Computed values

Compound & Symmetry & System & measured & Functional & Remark & Result \\
\hline
hexagonal LaZnSi & No. 194 & Ge replacing Si (Ge(Si)), site fraction 1/12 & - & r2SCAN+rVV10 & - & electronic density of states near the Fermi level (within about 0.4 eV) 0.563 states/eV per atom \\
tetragonal Y2CdGe2 & No. 127 & Ga replacing Cd (Ga(Cd)), site fraction 1/6 & - & r2SCAN meta-GGA & - & electronic density of states near the Fermi level (within about 0.4 eV) 0.272 states/eV per atom \\
V2W5C2N5 & P3m1 & Mo substituting for W (site 4 of 5), 20% Mo & - & r2SCAN meta-GGA & - & lattice parameter a 2.849 Å; c-axis lattice parameter 19.52 Å; ⟨d_NN⟩ (dopant site, 6-fold coordination) 2.165 Å; change in average atomic volume -0.185 % \\
tetragonal Sr2Pt3Al4Ge & No. 115 & Zn replacing Ge (Zn(Ge)), site fraction 1/4 & - & r2SCAN meta-GGA & - & lattice parameter a 4.396 Å; c-axis lattice parameter 10.35 Å; ⟨d_NN⟩ (dopant site, 4-fold coordination) 2.586 Å; change in average atomic volume 0.138 % \\
CaPdIn5 & P4/mmm & - & - & DFT (PBEsol) & - & electronic density of states near the Fermi level (within about 0.4 eV) 0.352 states/eV per atom \\
Ti5CuSb2 & C2/c & neutral Sb-on-Cu antisite, 32-atom cell & - & r2SCAN meta-GGA & - & electronic density of states near the Fermi level (within about 0.4 eV) 0.934 states/eV per atom \\
Ag2Zn3Ga2 & C2/m & (001) surface, 13.0 Å film & - & GAM & doubtful: it includes the strain energy of another functional's geometry & E_surf 0.63 J m⁻² \\
Sc3Rh2Al & P4/mmm & - & - & PET-OMAD-S (machine-learned potential) & - & bulk modulus B_0 110 GPa \\
monoclinic ordered Sc2AsSe0.5S0.5 & No. 10 & - & - & BEEF-vdW & - & electronic density of states near the Fermi level (within about 0.4 eV) 0.430 states/eV per atom \\
orthorhombic PuOsB4 & No. 65 & - & - & HSE03 & not the ground state & electronic density of states near the Fermi level (within about 0.4 eV) 0.148 states/eV per atom; spin polarization near the Fermi level 27.94 %; largest atomic spin magnetic moment 4.413 Bohr magnetons \\
hexagonal lanthanum fluoride selenide (LaSeF) & No. 194 & - & band gap = 2.81 eV (powder, diffuse reflectance) & HSE06 hybrid DFT & - & calculated VBM–CBM gap 2.66 eV \\
monoclinic SrPb2I2Br4 & No. 6 & - & - & rVV10 & - & density 5.166 g/cm^3; mean NN distance 3.121 Å; lattice parameter a 7.903 Å; b-axis lattice constant 4.565 Å; c-axis lattice parameter 19.35 Å; ∠(a, c) of the conventional cell 97.89 ° \\
ilmenite-type ZnSnO3 & R-3 & Re substituting for Zn, 1 in 8 & - & r2SCAN+D3(BJ)-ATM & - & total spin moment m_s of the cell 3 Bohr magnetons \\
orthorhombic Nb13W3 & No. 38 & neutral missing Nb atom (v(Nb)) (site 3 of 7), 32 atoms/cell & - & r2SCAN meta-GGA & - & largest host-atom relaxation distance 0.126 Å \\
BaAg2SiSe2Te2 & C2 & (100) surface, 14.7 Å film & - & DFT (PBEsol) & - & E_surf 0.23 J m⁻² \\
monoclinic Sc6SiS5(010) surface & No. 12 & 16.5 Å thick & - & DFT (PBEsol) & - & calculated VBM–CBM gap 0.00 eV \\